First-principles data

We ran DFT (r2SCAN) on Ca2ZnSi (space group Fm-3m) and found that its bulk elastic modulus is 45 GPa.

When Y₂MnNi₄P₃ (space group P4̄m2, no. 115) is calculated with MACE-MPA-0 (machine-learned potential), the bulk elastic modulus is 143 GPa.

When CoRuAl (space group I4mm, no. 107) is calculated with MACE-MPA-0 (machine-learned potential), the bulk elastic modulus is 154 GPa.

When TaPt₂Al₅ (space group I4/mmm, no. 139) (fixed TaNi₂Al₅ cell) is calculated with DFT (PBEsol), the bulk elastic modulus is 236 GPa.

We ran DFT (PBEsol) on Cd₂HgTe₃ (space group P3m1, no. 156) and found that its bulk elastic modulus is 42 GPa.

We ran DFT (PBEsol) on MoZn₆ (space group Fm3̄m, no. 225) and found that its bulk elastic modulus is 111 GPa.

When TaP (space group I4₁md, no. 109) is calculated with DFT-LDA, the bulk elastic modulus is 228 GPa. When it is measured, the bulk modulus is 225 GPa (synchrotron XRD in a diamond anvil cell).

We ran DFT (PBEsol) on Sc₂TaNbN₄O₂ (space group Pm, no. 6) and found that its bulk elastic modulus is 193 GPa.

We ran SevenNet-l3i5 (machine-learned potential) on MnPtCo₂ (space group P4/mmm, no. 123) and found that its bulk elastic modulus is 145 GPa.

When AgCdAsS₄ (space group I4̄, no. 82) is calculated with PET-OMat-S+D3(BJ) (machine-learned potential), the bulk elastic modulus is 28 GPa.

When Cs2SiH6 (space group Fm-3m) is calculated with DFT (r2SCAN), the bulk elastic modulus is 18 GPa.

We ran MACE-MPA-0 (machine-learned potential) on AuSnBi (space group P3m1) and found that its bulk elastic modulus is 30 GPa.

We ran PET-OMat-S (machine-learned potential) on Pt₅CuP (space group P4/mmm, no. 123) and found that its bulk elastic modulus is 213 GPa.

When Mg₂Zn₂Se₃Te (space group P3m1, no. 156) is calculated with DFT (r2SCAN), the bulk elastic modulus is 51 GPa.

When FeCo₅Al₄ (space group P4/mmm, no. 123) is calculated with DFT (PBEsol), the bulk elastic modulus is 197 GPa.

When Ba4SbBr5 (space group C2/m) is calculated with DFT (PBEsol), the bulk elastic modulus is 22 GPa.

When Gd₃Pt₂AuIn₃ (space group P6̄2m, no. 189) is calculated with DFT (r2SCAN), the bulk elastic modulus is 101 GPa.

When RhSeBr (space group P3m1) (on the lattice of RhTeBr) is calculated with BEEF-vdW, the bulk elastic modulus is 13 GPa.

We ran DFT (r2SCAN) on Ta₂PtSi₂ (space group Immm, no. 71) and found that its bulk elastic modulus is 237 GPa.

We ran DFT (PBEsol) on LaW₂SiGeC (space group P4mm, no. 99) (fixed LaCr₂SiGeC cell) and found that its bulk elastic modulus is 300 GPa.

We ran DFT (PBEsol) on CoPt₄Cu₃ (space group I4/mmm, no. 139) and found that its bulk elastic modulus is 231 GPa.

When Ag₂CdSnSTe₃ (space group Cc, no. 9) is calculated with PET-OMat-S (machine-learned potential), the bulk elastic modulus is 38 GPa.

We ran DFT (PBEsol) on In2GaBSb4 (space group I-42m) and found that its bulk elastic modulus is 54 GPa.

When Mn₆BGe₂ (space group P6̄2m, no. 189) is calculated with SevenNet-l3i5 (machine-learned potential) (remark: doubtful: it relaxed to a cell whose proportions differ from the given one's by over 8%), the bulk elastic modulus is 149 GPa.